{"compound": "Pt5Ge", "space_group": "C2/m", "system": "(110) surface, 4.5 Å film", "method": "r2SCAN", "electronic density of states near the Fermi level (within about 0.2 eV) [states/eV per atom]": 1.095}
{"compound": "tetragonal Sc₂SbTe (110)", "space_group": "No. 123", "system": "8.7 Å slab", "method": "PBEsol", "remark": "doubtful", "electronic density of states near the Fermi level (within about 0.2 eV) [states/eV per atom]": 0.454}
{"compound": "rhombohedral AgCu₃Ni₂Sn₂", "space_group": "No. 166", "method": "BEEF-vdW", "electronic density of states near the Fermi level (within about 0.2 eV) [states/eV per atom]": 0.360}
{"compound": "monoclinic Ru₂O₅", "space_group": "No. 12", "method": "r2SCAN+SOC", "electronic density of states near the Fermi level (within about 0.2 eV) [states/eV per atom]": 0.348}
{"compound": "Ca₂PtAs₂", "system": "(001) film, ~10 Å thick, indexed on the ordered crystal's axes", "method": "PBEsol", "electronic density of states near the Fermi level (within about 0.2 eV) [states/eV per atom]": 0.581}
{"compound": "tetragonal ZrIr₂ (001)", "space_group": "No. 141", "system": "18.5 Å slab", "method": "HSE06", "electronic density of states near the Fermi level (within about 0.2 eV) [states/eV per atom]": 0.536}
{"compound": "YNi4Sn6", "space_group": "I-42m", "system": "(001) surface, 4.6 Å film", "method": "r2SCAN+rVV10", "electronic density of states near the Fermi level (within about 0.2 eV) [states/eV per atom]": 0.868}
{"compound": "rhombohedral CoNiCu₂ (11-20)", "space_group": "No. 160", "system": "5.0 Å slab", "method": "r2SCAN", "electronic density of states near the Fermi level (within about 0.2 eV) [states/eV per atom]": 0.678, "spin polarisation near the Fermi level [%]": -42.36, "highest spin magnetic moment among all atomic sites [Bohr magnetons]": 2.103}
{"compound": "LaSc₂Al₃", "system": "(110) film, ~12 Å thick, indexed on the ordered crystal's axes, outermost Al replaced by In", "method": "r2SCAN", "electronic density of states near the Fermi level (within about 0.2 eV) [states/eV per atom]": 0.684}
{"compound": "monoclinic SrCu₃Ge₂ (100)", "space_group": "No. 12", "system": "14.2 Å slab", "method": "PBEsol", "electronic density of states near the Fermi level (within about 0.2 eV) [states/eV per atom]": 0.324}
{"compound": "monoclinic TaMoS₃Se", "space_group": "No. 8", "method": "r2SCAN+D3(BJ)", "electronic density of states near the Fermi level (within about 0.2 eV) [states/eV per atom]": 0.478}
{"compound": "tetragonal CrAl₂ (001)", "space_group": "No. 141", "system": "11.5 Å slab", "method": "HSE06", "electronic density of states near the Fermi level (within about 0.2 eV) [states/eV per atom]": 0.332, "spin polarisation near the Fermi level [%]": -30.66, "highest spin magnetic moment among all atomic sites [Bohr magnetons]": 3.805}
{"compound": "tetragonal LaCoPO", "space_group": "No. 129", "method": "MS0", "electronic density of states near the Fermi level (within about 0.2 eV) [states/eV per atom]": 0.245, "spin polarisation near the Fermi level [%]": 21.72, "highest spin magnetic moment among all atomic sites [Bohr magnetons]": 0.590, "experiment": "ordered moment = 0.295 μB (powder, for Co, dc magnetisation in the ferromagnetic phase)"}
{"compound": "rhombohedral Au₃ZnSn₃ (11-20)", "space_group": "No. 148", "system": "7.9 Å slab", "method": "r2SCAN", "remark": "doubtful", "electronic density of states near the Fermi level (within about 0.2 eV) [states/eV per atom]": 0.366}
{"compound": "B2 ErZn (110)", "system": "7.4 Å slab", "method": "PBEsol", "remark": "doubtful", "electronic density of states near the Fermi level (within about 0.2 eV) [states/eV per atom]": 3.570}
{"compound": "YbAl₂Ge₂", "system": "(0001) film, thickness ≈ 14 Å, Cd substituted for the outermost Al", "method": "r2SCAN", "remark": "doubtful", "electronic density of states near the Fermi level (within about 0.2 eV) [states/eV per atom]": 0.354}
{"compound": "FeCoPt4Ni2", "space_group": "I4/mmm", "system": "(100) surface, 5.7 Å film", "method": "PBEsol", "electronic density of states near the Fermi level (within about 0.2 eV) [states/eV per atom]": 1.591, "spin polarisation near the Fermi level [%]": -39.70, "highest spin magnetic moment among all atomic sites [Bohr magnetons]": 3.219}
{"compound": "La2Al2Se", "space_group": "R-3m", "method": "PBEsol", "electronic density of states near the Fermi level (within about 0.2 eV) [states/eV per atom]": 0.405, "shear modulus (VRH average) [GPa]": 45.44, "aggregate Young's modulus Y (VRH) [GPa]": 111.8, "single-crystal elastic constant C11 [GPa]": 143.0, "single-crystal elastic constant C12 [GPa]": 39.86, "single-crystal elastic constant C13 [GPa]": 46.29}
{"compound": "CuZn3Ga", "space_group": "Cmcm", "method": "LDA", "electronic density of states near the Fermi level (within about 0.2 eV) [states/eV per atom]": 0.190}
{"compound": "tetragonal ZrV₄Ru₅ (110)", "space_group": "No. 123", "system": "8.4 Å slab", "method": "optB88-vdW", "electronic density of states near the Fermi level (within about 0.2 eV) [states/eV per atom]": 0.996}
{"compound": "Mg4In3Ga", "space_group": "P4/mmm", "system": "(110) surface, 6.8 Å film", "method": "LDA", "electronic density of states near the Fermi level (within about 0.2 eV) [states/eV per atom]": 0.504}
{"compound": "tetragonal YFeB (100)", "space_group": "No. 129", "system": "8.8 Å slab", "method": "rev-vdW-DF2", "electronic density of states near the Fermi level (within about 0.2 eV) [states/eV per atom]": 0.912, "highest spin magnetic moment among all atomic sites [Bohr magnetons]": 0.000}
{"compound": "hexagonal Nb₄B₂SnS (11-20)", "space_group": "No. 187", "system": "8.2 Å slab", "method": "PBEsol", "electronic density of states near the Fermi level (within about 0.2 eV) [states/eV per atom]": 0.660}
{"compound": "CaNbB₄", "system": "(11-20) film, thickness ≈ 8 Å, Ba substituted for the outermost Ca", "method": "optB88-vdW", "electronic density of states near the Fermi level (within about 0.2 eV) [states/eV per atom]": 0.395}
{"compound": "hexagonal AgNiS₂ (11-20)", "space_group": "No. 194", "system": "6.6 Å slab", "method": "SG4", "electronic density of states near the Fermi level (within about 0.2 eV) [states/eV per atom]": 0.718}
{"compound": "tetragonal ZrTi₂C₃", "space_group": "No. 139", "method": "BEEF-vdW", "electronic density of states near the Fermi level (within about 0.2 eV) [states/eV per atom]": 0.143}
{"compound": "InGaBi₂", "system": "(110) film, ~13 Å thick, indexed on the ordered crystal's axes, outermost Bi replaced by Sb", "method": "PBEsol", "remark": "doubtful", "electronic density of states near the Fermi level (within about 0.2 eV) [states/eV per atom]": 0.415}
{"compound": "tetragonal IrRhNi₂", "space_group": "No. 119", "method": "r2SCAN+rVV10", "electronic density of states near the Fermi level (within about 0.2 eV) [states/eV per atom]": 1.224, "average v_F [10⁵ m/s]": 3.105}
{"compound": "tetragonal Y₂CuGa (110)", "space_group": "No. 123", "system": "4.9 Å slab", "method": "r2SCAN+SOC", "electronic density of states near the Fermi level (within about 0.2 eV) [states/eV per atom]": 1.155}
{"compound": "orthorhombic Nb₈Fe", "space_group": "No. 69", "method": "HSE06", "electronic density of states near the Fermi level (within about 0.2 eV) [states/eV per atom]": 0.796}
{"compound": "rhombohedral In₄PSb₃", "space_group": "No. 160", "method": "HSE06", "electronic density of states near the Fermi level (within about 0.2 eV) [states/eV per atom]": 0.027}
{"compound": "orthorhombic Ti₂GaSi₃", "space_group": "No. 38", "method": "rMS-RPBEl", "electronic density of states near the Fermi level (within about 0.2 eV) [states/eV per atom]": 0.320}